SiSn (P3m1), +3% biaxial strain in the (0001) plane by GFN1-xTB (tight binding) -> volume 28.1 Å³/atom
WMoO6 (I4/mmm), -1.5% biaxial strain in the (100) plane by SevenNet-l3i5 (machine-learned potential) -> volume 14.1 Å³/atom
C3Si5 (No. 6), [100] axis strained uniaxially by +2% by PET-MAD-S 1.6 (machine-learned potential) -> volume 12.7 Å³/atom
LiZn (No. 221) by SevenNet-0 (machine-learned potential) -> volume 15.1 Å³/atom; vs measured: LiZn (Fd-3m): volume = 15.14 Å³/atom (diffraction)
ordered Ta1.5Nb1.5Br8 (No. 8) by PBE+D3(BJ) -> volume 25.2 Å³/atom
β-tin silicon (No. 141) by DFT-PBEsol -> volume 15.0 Å³/atom; vs measured: Si (Fd-3m): volume = 20.02 Å³/atom (diffraction)
Cd2MnO4Zn (No. 8) by DFT-PBE -> volume 14.8 Å³/atom
ordered AlAs0.75Sb0.25 (No. 160), under biaxial strain of +2% in the (0001) plane by DFT-PBE -> volume 25.9 Å³/atom
CoFe3Ni (No. 160), 1.5 GPa by DFT-PBEsol -> volume 10.5 Å³/atom
Na (Fm-3m) by DFT-PBEsol (remark: doubtful) -> volume 36.4 Å³/atom; vs measured: Na (Im-3m): volume = 37.98 Å³/atom (78 K, diffraction)
Al2NiRh (No. 123), under biaxial strain of -3.6% in the (001) plane by DFT-PBEsol -> volume 12.3 Å³/atom
SnHf5N8 (R-3m) by MACE-MPA-0 (machine-learned potential) -> volume 13.2 Å³/atom
Hg4S2SeTe (No. 156), P3m1-ordered, unlike-pair fraction 10% by MACE-MPA-0 (machine-learned potential) -> volume 30.6 Å³/atom
zinc germanium nitride (ZnGeN2) (No. 160), 10 GPa by PET-MAD-S 1.6 (machine-learned potential) -> volume 10.9 Å³/atom; vs measured: ZnGeN2 (Pna21) at ambient pressure: volume = 11.40 Å³/atom (diffraction)
wurtzite cadmium telluride by DFT (r2SCAN) -> volume 35.3 Å³/atom; vs measured: CdTe (F-43m): volume = 34.01 Å³/atom (diffraction)
tetragonal perovskite PTO, [001] axis strained uniaxially by -0.8% by revPBE -> volume 14.6 Å³/atom; vs measured: unstrained PbTiO3 (P4mm): volume = 12.67 Å³/atom (158 K, diffraction)